1. Hf2Si2PI in P4mm: DFT (PBE) volume 20.0 A^3/atom
2. TiZrMo4 in F-43m, at 10 GPa: DFT (PBEsol) volume 16.4 A^3/atom
3. platinum: DFT (r2SCAN) volume 15.4 A^3/atom [experiment: volume = 15.08 Å³/atom (diffraction)]
4. ordered AlP0.5Sb0.5 in P3m1, #156: PET-OMat-S (machine-learned potential) volume 25.3 A^3/atom
5. AIS in R-3m, #166: DFT (PBE) volume 20.5 A^3/atom [experiment: volume = 19.76 Å³/atom (diffraction)]
6. Na2 Nb1 O6 Ta1 in R3, #146, +1.5% (0001) biaxial strain: DFT (r2SCAN) volume 12.1 A^3/atom
7. SeO2 in Pmc21, -1% biaxial strain in the (001) plane: PBE+D3(BJ) volume 14.6 A^3/atom [experiment: unstrained SeO2 (P42/mbc): volume = 14.58 Å³/atom (139 K, diffraction)]
8. Mo1 Nb1 O9 W1 in P4mm, #99: SevenNet-0 (machine-learned potential) volume 15.0 A^3/atom
9. SnSi7 in R3, at 1.5 GPa: PET-OMat-S (machine-learned potential) volume 19.5 A^3/atom
10. Ir2 Li1 Na1 O4 in P2/m, #10, +1.2% (010) biaxial strain: DFT (PBE) volume 11.1 A^3/atom
11. ordered Cd0.625Zn0.375Se in Cm, #8: Stillinger-Weber (force field) volume 25.7 A^3/atom
12. hafnia in C2/m, #12: PET-OMAD-S (machine-learned potential) volume 14.3 A^3/atom [experiment: HfO2 (P21/c): volume = 11.53 Å³/atom (diffraction)]
13. Al1 B5 N6 in Amm2, #38, under 2 GPa: rev-vdW-DF2 volume 9.1 A^3/atom
14. zinc-blende silicon carbide, -2% (111) biaxial strain: PET-OMat-S (machine-learned potential) volume 10.1 A^3/atom [experiment: unstrained SiC (F-43m): volume = 10.35 Å³/atom (diffraction)]
15. Zn5S3Se2 in R3m: Stillinger-Weber (force field) volume 21.0 A^3/atom
16. MgZnTe2O8 in P2: DFT (PBE) volume 11.6 A^3/atom